First-principles data

Q: What does PET-OMat-S+D3(BJ) (machine-learned potential) give for Ca$_5$MgTe$_5$S (space group Cm, no. 8)?
A: The mean atomic volume is 28.8 Å3/atom.

Task: estimate the HSE06 result for Zr$_3$AlN (space group Cmcm, no. 63) (+1.6% isotropic strain within the (010) plane).
Answer: mean atomic volume 17.7 Å3/atom

Q: What does r²SCAN+D3(BJ) give for BiPOS$_2$ (space group P4/nmm, no. 129)?
A: The mean atomic volume is 18.0 Å3/atom.

Task: estimate the r²SCAN result for CoNi$_7$Si$_2$Ge$_2$ (space group Pm, no. 6) (P = 10 GPa).
Answer: mean atomic volume 10.6 Å3/atom

Task: estimate the r²SCAN+rVV10 result for Ta$_5$Cr$_2$ (space group C2/m, no. 12).
Answer: mean atomic volume 16.0 Å3/atom

In experiments on CsCr5S8 (C2/m) at ambient pressure, the volume is 18.73 Å³/atom (diffraction).
Task: estimate the PET-OMat-S (machine-learned potential) result for CsCr$_5$S$_8$ (space group C2/m, no. 12) (P = 0.5 GPa).
Answer: mean atomic volume 19.4 Å3/atom

Q: What does r²SCAN+D3(BJ) give for Mo3SSe5 (space group Cm) (+0.75% biaxial strain in the (001) plane)?
A: The mean atomic volume is 20.3 Å3/atom.

Task: estimate the PBEsol result for Ni$_2$RuAl$_4$ (space group R3m, no. 160).
Answer: mean atomic volume 13.4 Å3/atom

Q: What does rSCAN give for Sr3GeO5 (space group P-43m)?
A: The mean atomic volume is 16.6 Å3/atom.

Task: estimate the PET-OMat-S (machine-learned potential) result for Cs2LiMnI6 (space group P-3m1).
Answer: mean atomic volume 41.5 Å3/atom

Q: What does PBEsol give for Li6Bi2SC4O16 (space group Fd-3)?
A: The mean atomic volume is 11.0 Å3/atom.

Q: What does PET-OMat-S (machine-learned potential) give for SbNiO$_3$ (space group Pnma, no. 62) (remark: not the ground state)?
A: The mean atomic volume is 11.5 Å3/atom.

Q: What does PET-OMat-S (machine-learned potential) give for Al$_2$Co$_5$Ni (space group I4/mmm, no. 139)?
A: The mean atomic volume is 11.4 Å3/atom.

Q: What does Tersoff (force field) give for GeSi$_{13}$ (space group Cm, no. 8) (P = 0.5 GPa)?
A: The mean atomic volume is 20.1 Å3/atom.

Q: What does r²SCAN give for Ni$_3$Co (space group P6$_3$/mmc, no. 194) (+1.2% isotropic strain within the (0001) plane)?
A: The mean atomic volume is 10.8 Å3/atom.

Q: What does PBEsol give for Nb4Ru3PtSi8 (space group I-42m)?
A: The mean atomic volume is 14.7 Å3/atom.

Q: What does r²SCAN give for NbAl$_6$ (space group C2/m, no. 12)?
A: The mean atomic volume is 16.3 Å3/atom.

Task: estimate the PET-OMat-S (machine-learned potential) result for Li$_2$InAlSSe$_3$ (space group P1, no. 1).
Answer: mean atomic volume 24.4 Å3/atom

Task: estimate the PET-MAD-S 1.6 (machine-learned potential) result for TiMo3N4 (space group P2/m) (+3% biaxial strain in the (001) plane).
Answer: mean atomic volume 10.3 Å3/atom

Q: What does SevenNet-0 (machine-learned potential) give for zinc-blende beryllium sulphide (space group F-43m, no. 216) (-0.75% isotropic strain within the (111) plane)?
A: The mean atomic volume is 14.4 Å3/atom.

As measured, C10H8Br2Cl2N2Pd (P-1) at ambient pressure has a volume of 14.00 Å³/atom (150 K, diffraction).
Q: What does r²SCAN+D3(BJ) give for C10H8Br2Cl2N2Pd (space group P-1) (at 2 GPa)?
A: The mean atomic volume is 11.9 Å3/atom.

Task: estimate the PET-MAD-S 1.6 (machine-learned potential) result for Cd5BeS3Se3 (space group P3m1).
Answer: mean atomic volume 25.1 Å3/atom

Task: estimate the PBEsol result for NbW2Mo8 (space group C2/m) (-0.8% biaxial strain in the (010) plane).
Answer: mean atomic volume 15.4 Å3/atom

Experimentally, AuVS2 (P63/mmc) at ambient pressure has a volume of 16.49 Å³/atom (diffraction).
Task: estimate the PBEsol result for AuVS$_2$ (space group R-3m, no. 166) (P = 15 GPa).
Answer: mean atomic volume 14.5 Å3/atom

Task: estimate the r²SCAN+D3(BJ) result for GaBN$_2$ (space group P-6m2, no. 187) (P = 3 GPa).
Answer: mean atomic volume 11.6 Å3/atom

Q: What does HSE06 give for EuI3O9 (space group P21/c)?
A: The mean atomic volume is 16.0 Å3/atom.

Task: estimate the BLYP result for LiHfIrSn (space group F-43m, no. 216).
Answer: mean atomic volume 17.6 Å3/atom

Q: What does PBEsol give for Ga$_3$Al$_5$PAs$_7$ (space group R3m, no. 160)?
A: The mean atomic volume is 22.5 Å3/atom.

Q: What does CHGNet 0.3.0 (machine-learned potential) give for RbZnAuTe$_2$ (space group Cmme, no. 67) (-2.4% isotropic strain within the (010) plane)?
A: The mean atomic volume is 34.6 Å3/atom.

Q: What does BEEF-vdW give for InHSe (space group P-1, no. 2)?
A: The mean atomic volume is 27.7 Å3/atom.

Q: What does PET-OMAD-S (machine-learned potential) give for Ga$_2$TeS (space group P4/mmm, no. 123) (P = 3 GPa)?
A: The mean atomic volume is 20.3 Å3/atom.

Q: What does r²SCAN give for SrHg2InBi (space group C2/m)?
A: The mean atomic volume is 29.5 Å3/atom.